When NbTi3Si4 in Pm is calculated with LDA, the calculated electronic band gap is 0.00 eV.
We ran GW (G0W0 from PBE) on WMoS4 in P-6m2 (-1.5% biaxial strain in the (0001) plane) and found that its calculated electronic band gap is 1.35 eV. Experimentally, unstrained WMoS4 (alloy, P63/mmc) has a band gap of 1.4 eV (photoluminescence at ambient conditions).
We ran B3LYP+D3(BJ)-ATM on SnTi2O6 in C2 (+0.5% biaxial strain in the (001) plane) and found that its calculated electronic band gap is 5.57 eV.
When lead chloride in P42/mnm (on the lattice of PbBr2) is calculated with PBE0@PBE, the calculated electronic band gap is 4.86 eV. When unstrained PbCl2 (orthorhombic, Pnma) is measured, the band gap is 4.88 eV (298 K).
We ran HSE06 on GaAlNP in P3m1 (+1% biaxial strain in the (0001) plane) and found that its calculated electronic band gap is 0.17 eV.
When CuAu-ordered Ga2SbAs (+0.75% biaxial strain in the (100) plane) is calculated with B3LYP (remark: doubtful: the run may have ended in a false, metastable or unconverged electronic or spin state), the calculated electronic band gap is 0.16 eV. Experiment gives unstrained GaAs0.5Sb0.5 (alloy, F-43m) a band gap of 0.81 eV.
We ran PBEsol on Zr2PbO3 in P-6m2 and found that its calculated electronic band gap is 0.00 eV.
We ran PBE on CuBiO2 in P3m1 (at 8 GPa) and found that its calculated electronic band gap is 0.99 eV.
We ran HSE06@PBE on GaBAs2 in P-4m2 and found that its calculated electronic band gap is 1.06 eV.
We ran r²SCAN on NaAuRe2O8 in I-4 and found that its calculated electronic band gap is 1.51 eV.
When yttrium oxide in P6/mmm is calculated with GW (G0W0 from PBE), the calculated electronic band gap is 3.35 eV. As measured, Y2O3 (Ia-3) has a band gap of 5.6 eV (approximate value).
We ran PBE on a 2D sheet of GeSb2Se4 and found that its calculated electronic band gap is 0.00 eV.
When TaNbW2Se8 in Pmm2 (-1.2% biaxial strain in the (010) plane) is calculated with GFN1-xTB (tight binding), the calculated electronic band gap is 0.00 eV.
We ran HSE06@PBE on Ga5Al3Se8 in P3m1 (-2% biaxial strain in the (0001) plane) and found that its calculated electronic band gap is 1.89 eV.
When HfZrGe2Se8 in P2 is calculated with HSE06@PBE, the calculated electronic band gap is 1.40 eV.
When Ga3InP4 in R3m is calculated with LDA, the calculated electronic band gap is 0.95 eV.
When Cd2HgZnS4 in P3m1 (P3m1 order with 40% unlike pairs) is calculated with HSE06@PBE, the calculated electronic band gap is 1.54 eV.
When AuCd3 in Pm-3m (+1.6% biaxial strain in the (001) plane, other dimensions held) is calculated with LDA, the calculated electronic band gap is 0.00 eV.
We ran WC on NaCl-type strontium telluride and found that its calculated electronic band gap is 1.58 eV. Experiment gives it a smallest direct gap of 3.6 eV (optical spectroscopy).
When orthorhombic perovskite barium titanate (+2.4% biaxial strain in the (001) plane) is calculated with PBE0, the calculated electronic band gap is 4.36 eV. In the lab, unstrained BaTiO3 (perovskite, P4mm) shows a band gap of 3.22 eV.
When GeTiO4 in Pmmm is calculated with HSE06, the calculated electronic band gap is 3.15 eV.
We ran HSE06@PBE on aluminum fluoride in Pm-3m (+0.75% biaxial strain in the (111) plane) and found that its calculated electronic band gap is 9.92 eV. Experimentally, unstrained AlF3 (R-3c) has a band gap of 11.0 eV (approximate value).
We ran HSE06@PBE on CdZn3O4 in Pm (+2% uniaxial strain along [010], other dimensions held) and found that its calculated electronic band gap is 1.95 eV. In the lab, CdZn3O4 (alloy, P63mc) shows a band gap of 2.46 eV (film, near-band-edge luminescence).
When a 2D sheet of HfZrSe6 (+2% biaxial strain in its plane) is calculated with r²SCAN, the calculated electronic band gap is 0.77 eV.
When K3Ca2SbO6 in Fddd (-1.2% uniaxial strain along [010]) is calculated with PBEsol, the calculated electronic band gap is 2.88 eV.
We ran RPBE on Li2AlGa2As in P3m1 (+3% biaxial strain in the (10-10) plane, other dimensions held) and found that its calculated electronic band gap is 0.00 eV.
When MgZnO2 in P4/mmm (-1.5% biaxial strain in the (100) plane) is calculated with HSE06@PBE, the calculated electronic band gap is 3.33 eV. In experiments on Mg0.5Zn0.5O (alloy), the band gap is 4.5 eV (film, metastable solid solution).
When Cd3BiNAs2 in P-6m2 (at 6 GPa) is calculated with PW91, the calculated electronic band gap is 0.00 eV.
We ran HSE06 on Zr2Ge2SeO in P4mm and found that its calculated electronic band gap is 0.00 eV.
When lithium scandate in P41212 is calculated with optB88-vdW, the calculated electronic band gap is 4.30 eV.
We ran PBEsol+D3(BJ)-ATM on SrCaRu2O6 in P4/mmm (at 8 GPa) and found that its calculated electronic band gap is 0.00 eV.
When RuSn2 in I4/mcm is calculated with PBE, the calculated electronic band gap is 0.00 eV.